Computed values

MnZnO$_{3}$ in R32, rhombohedral, -3% biaxial strain in the (0001) plane by DFT-r2SCAN => maximum spin magnetic moment on a single atom 2.396 μB
MoReTe4 in P-6m2, at 3 GPa by DFT (LDA) (remark: doubtful) => maximum spin magnetic moment on a single atom 0.000 μB
Ni$_{2}$OS in R-3m, rhombohedral by SCAN => maximum spin magnetic moment on a single atom 1.336 μB
LiVCl$_{4}$ in I4$_{1}$md, tetragonal by revPBE => maximum spin magnetic moment on a single atom 1.823 μB
V2AsPO8 in I-4, on the lattice of Al2AsPO8 by PBEsol+U => maximum spin magnetic moment on a single atom 1.880 μB
Li$_{2}$CoCl$_{4}$ in Cmmm, orthorhombic by DFT-r2SCAN => maximum spin magnetic moment on a single atom 2.563 μB; vs expt.: ordered moment 2.1 μB (for Co, 1.5 K, zero-field neutron powder diffraction)
MnSiN$_{2}$ in Pna2$_{1}$, orthorhombic, -0.5% biaxial strain in the (010) plane by LAK => maximum spin magnetic moment on a single atom 4.289 μB
MgNiO$_{2}$ in P3m1, trigonal by PBEsol+U => maximum spin magnetic moment on a single atom 1.723 μB
TiAlI$_{6}$ in R3, rhombohedral by LAK => maximum spin magnetic moment on a single atom 0.933 μB
TaVSe$_{5}$ in P2/m, monoclinic by HSEsol => maximum spin magnetic moment on a single atom 1.322 μB
BaMnSb$_{2}$ in I4/mmm, tetragonal, +1% uniaxial strain along [110] by DFT-PBEsol => maximum spin magnetic moment on a single atom 3.631 μB, strain energy 0.650 meV per atom, stress along the uniaxial loading direction (positive for tension) 0.710 GPa; vs expt.: BaMnSb2 (I4/mmm): ordered moment 3.95 μB (for Mn, at 4 K, by neutron diffraction, on a single crystal)
MnS in R-3m, rhombohedral, +1.6% uniaxial strain along [0001] by WC => maximum spin magnetic moment on a single atom 4.112 μB, strain energy 1.277 meV per atom, stress along the uniaxial loading direction (positive for tension) 1.575 GPa; vs expt.: unstrained MnS (α, Fm-3m): ordered moment 5 μB (for Mn, 4.2 K)